{"formula": "tetragonal UAsTe", "sg": "I4/mmm", "xc": "DFT (PBE)", "cell volume per atom [A^3/atom]": 25.1, "measured": "volume = 24.79 Å³/atom (diffraction)"}
{"formula": "fluorite-type SrBr2", "xc": "r2SCAN+rVV10", "cell volume per atom [A^3/atom]": 33.2, "measured": "SrBr2 (P4/n): volume = 32.22 Å³/atom (diffraction)"}
{"formula": "double perovskite Sr2CoTeO6", "xc": "r2SCAN+rVV10", "cell volume per atom [A^3/atom]": 12.4}
{"formula": "tetragonal LiBaMn3N3", "sg": "P4/nmm", "xc": "r2SCAN+rVV10", "cell volume per atom [A^3/atom]": 12.7}
{"formula": "triclinic Be3H4F2", "sg": "P1", "xc": "DFT (r2SCAN)", "cell volume per atom [A^3/atom]": 10.5}
{"formula": "NpNi4Hg", "sg": "F-43m", "xc": "DFT (r2SCAN)", "cell volume per atom [A^3/atom]": 14.3}
{"formula": "γ-TaON", "xc": "DFT (r2SCAN)", "cell volume per atom [A^3/atom]": 13.4, "measured": "volume = 13.51 Å³/atom (diffraction)"}
{"formula": "Mg3Ti2O7", "sg": "P-1", "xc": "HSEsol", "cell volume per atom [A^3/atom]": 10.9}
{"formula": "monoclinic CsCoO2", "sg": "C2/c", "xc": "r2SCAN+U+rVV10", "cell volume per atom [A^3/atom]": 19.7}
{"formula": "rhombohedral Ba2La6O11", "sg": "R-3m", "xc": "r2SCAN+rVV10", "cell volume per atom [A^3/atom]": 17.3}
{"formula": "rhombohedral Zn(ClO4)2", "sg": "R-3", "xc": "r2SCAN+rVV10", "cell volume per atom [A^3/atom]": 12.6}
{"formula": "Tl2BeSnTe4", "sg": "I-42m", "xc": "hybrid DFT (HSE06)", "cell volume per atom [A^3/atom]": 31.6}
{"formula": "hexagonal CaAlGe", "sg": "P-6m2", "xc": "DFT (PBE)", "cell volume per atom [A^3/atom]": 23.1}
{"formula": "monoclinic CdGeO3", "sg": "C2/c", "xc": "hybrid DFT (HSE06)", "cell volume per atom [A^3/atom]": 13.2, "measured": "volume = 13.41 Å³/atom (diffraction)"}
{"formula": "wurtzite CdTe", "sg": "P63mc", "xc": "DFT (PBE)", "cell volume per atom [A^3/atom]": 36.3, "measured": "CdTe (F-43m): volume = 34.01 Å³/atom (diffraction)"}
{"formula": "tetragonal BaTi2Sb2", "sg": "I4/mmm", "xc": "DFT (PBE)", "cell volume per atom [A^3/atom]": 27.6}